Calculated properties

ordered YSe0.75S0.25 [Pm-3m] | PBEsol | crystal density: 5.801 g/cm^3 | average nearest-neighbor distance: 2.817 angstrom | lattice constant a: 5.634 angstrom | mean bond length at the S site for 6-fold coordination: 2.817 angstrom | mean bond length at the Se site for 6-fold coordination: 2.817 angstrom
oldhamite (CaS) | LAK | average volume per atom: 23.3 Å³ per atom [experimental value: volume = 23.03 Å³/atom (diffraction)]
fluorite-type AuAl2 | PBEsol | electrical resistivity at 300 K: 5.8 μΩ-cm [experimental value: resistivity = 8 μΩ cm (295 K, quoted from Jan et al.)]
hexagonal close-packed Zn, +1.2% (0001) biaxial strain | PBE | average v_F: 13.95 10⁵ m/s | direction-averaged ω_p: 8.941 eV | basal-plane Drude plasma energy ħω_p: 7.622 eV | Drude plasma frequency for light polarized along c: 11.12 eV | direction-averaged resistivity scaling figure of merit (ρ_0λ): 9.916 10⁻¹⁶ Ω m² | bulk resistivity × MFP, basal plane: 12.75 10⁻¹⁶ Ω m² [experimental value: unstrained Zn (P63/mmc): plasma energy = 10 eV, plasma energy = 10.01 eV]
Os [P63/mmc] | r2SCAN | bulk resistivity × MFP, basal plane: 6.536 10⁻¹⁶ Ω m² | ρλ figure of merit for c-axis transport: 4.335 10⁻¹⁶ Ω m²
In2Al2P3As [P3m1] | PBEsol | lattice constant a: 4.039 angstrom | unit-cell edge length c: 13.29 angstrom | crystal density: 3.992 g/cm^3 | average nearest-neighbor distance: 2.450 angstrom
LaGa6 [Pm-3m] | PBE (remark: doubtful: the average over energy may be far from the value at the Fermi level itself, and can even change the other way) | electronic density of states near the Fermi level (within about 0.2 eV): 0.834 states/eV per atom
NiAs-type ScTe, -2.4% strain applied along the [0001] axis | MACE-MPA-0 (machine-learned potential) | frequency of the lowest Γ-point optical mode (negative values denote imaginary frequencies): 114.3 cm^-1